Simulation summary

A-type Y<sub>2</sub>O<sub>3</sub> (space group #164) / PET-OMat-S+D3(BJ) (machine-learned potential) / volume 13.5 Å³ per atom; vs observed: Y2O3 (Ia-3): volume = 14.89 Å³/atom (diffraction)
ordered Sc<sub>0.6</sub>In<sub>0.4</sub>N (space group #139) / r²SCAN+D3(BJ) / lowest optical phonon at the zone centre (negative if imaginary) 113.5 cm⁻¹
Zn<sub>2</sub>Ga<sub>2</sub>O<sub>5</sub> (space group #194) / HSE06@PBE / calculated band gap 3.02 eV
TiRhAl2 (space group I4/mmm) / LDA / magnetic moment 0.31 μB per atom
AlS (space group P63mc), on the lattice of GaS / r²SCAN+D3(BJ)-ATM / hole mass (harmonic mean over directions) 0.650 m_e
MgGeO3 (space group C2/m), on the lattice of MgSiO3 / MACE-MPA-0 (machine-learned potential) / bulk modulus 168 GPa; vs observed: unstrained MgGeO3 (ilmenite, R-3): bulk modulus = 187 GPa (cubic-anvil XRD)
Sn<sub>3</sub>SSe<sub>5</sub> (space group #146), -1.5% biaxial strain in the (0001) plane / PBE+D3(BJ) / lattice constant a 6.503 Å / lattice constant c 18.22 Å / density 5.846 g/cm³ / mean distance to the nearest neighbour 2.656 Å / shortest distance from Sn to its first shell of neighbours 2.595 Å / longest distance from Sn to its first shell of neighbours 2.718 Å
Fe2Co3Ni3 (space group P4mm) / LDA / density of states within about 0.2 eV of the Fermi level 0.867 states/eV per atom / spin polarisation near the Fermi level -46.60 % / largest spin moment on one atom 2.611 μB
CoAs (space group #194) / r2SCAN / volume 13.4 Å³ per atom; vs observed: CoAs (Cmcm): volume = 13.43 Å³/atom (diffraction)
Sn<sub>3</sub>In<sub>2</sub>O<sub>6</sub> (space group #139), on the lattice of Pb3In2O6 / AM05 (remark: doubtful: the gap is so narrow that the bands may be inverted) / hole mass (harmonic mean over directions) 0.563 m_e
HfMo<sub>2</sub>VO<sub>8</sub> (space group #115) / LAK / magnetic moment 0.15 μB per atom
NiH (space group #131) / PBE / density of states within about 0.2 eV of the Fermi level 0.488 states/eV per atom / mean Fermi velocity 3.322 10⁵ m/s
Ba<sub>3</sub>Ti<sub>2</sub>ZrO<sub>9</sub> (space group #65) / PBE (remark: doubtful) / hole mass (harmonic mean over directions) 1.376 m_e
InNbO<sub>2</sub>Te<sub>2</sub> (space group #4) / HSE06@PBE / calculated band gap 1.00 eV
L1₀-ordered AuAg, -3% uniaxial strain along [100] / LDA / density of states within about 0.2 eV of the Fermi level 0.278 states/eV per atom / mean Fermi velocity 12.69 10⁵ m/s
ordered Ga<sub>0.8</sub>Al<sub>0.2</sub>P (space group #44), -1% biaxial strain in the (010) plane / PBE / electron effective mass 0.40 electron masses
Sr<sub>3</sub>Ti<sub>2</sub>SnO<sub>9</sub> (space group #123), +1.2% uniaxial strain along [100] / MACE-MPA-0 (machine-learned potential) / volume 12.9 Å³ per atom
fluorite HfH2 (space group Fm-3m) / WC / density of states within about 0.2 eV of the Fermi level 0.415 states/eV per atom / mean Fermi velocity 2.805 10⁵ m/s
TaSi (space group #65) / PBEsol / lowest optical phonon at the zone centre (negative if imaginary) -92.80 cm⁻¹
TaHfSe<sub>4</sub> (space group #187) / LAK / density of states within about 0.2 eV of the Fermi level 0.400 states/eV per atom
iridarsenite (IrAs<sub>2</sub>) (space group #14) / PET-OMat-S+D3(BJ) (machine-learned potential) / volume 17.5 Å³ per atom; vs observed: volume = 17.34 Å³/atom (diffraction)
In<sub>3</sub>BN<sub>4</sub> (space group #156) / PBE0 / calculated smallest direct gap 1.944 eV
MnFePtNi (space group #47) / PBE / magnetic moment 1.78 μB per atom
W<sub>13</sub>Co<sub>7</sub>Ni<sub>6</sub> (space group #166) / PBE / largest spin moment on one atom 0.950 μB
ordered Cd<sub>0.5</sub>Hg<sub>0.5</sub>S (space group #156), +1% uniaxial strain along [11-20] / PET-OMat-S (machine-learned potential) / volume 26.7 Å³ per atom
Pt<sub>7</sub>NiGe<sub>2</sub>Si<sub>6</sub> (space group #6), -1.6% uniaxial strain along [100] / LDA / longest distance from Ni to its first shell of neighbours 2.859 Å / mean transverse strain 0.529 %
Cd<sub>3</sub>CoSe<sub>2</sub>S<sub>2</sub> (space group #38), spins ferromagnetic / RPBE / largest spin moment on one atom 2.303 μB
Ta<sub>2</sub>NbCN<sub>2</sub> (space group #156) / PET-OMAD-S (machine-learned potential) / bulk modulus 296 GPa
MoFeB8 (space group C2/m) / PBE+rVV10L (remark: doubtful: it includes the strain energy of another functional's geometry) / formation energy -0.15 eV per atom
cubic SrZrO<sub>3</sub> / SevenNet-l3i5 (machine-learned potential) / bulk modulus 154 GPa; vs observed: SrZrO3 (Pnma): bulk modulus = 157 GPa (powder, quoted from McKnight et al. and Knight and Bull)
ZrNb<sub>2</sub>TaSi<sub>8</sub> (space group #21) / r2SCAN / longest distance from Zr to its first shell of neighbours 3.293 Å
In<sub>3</sub>GaAl<sub>2</sub>Sb<sub>6</sub> (space group #156), -1.5% biaxial strain in the (11-20) plane, other dimensions held / PBEsol / calculated band gap 0.00 eV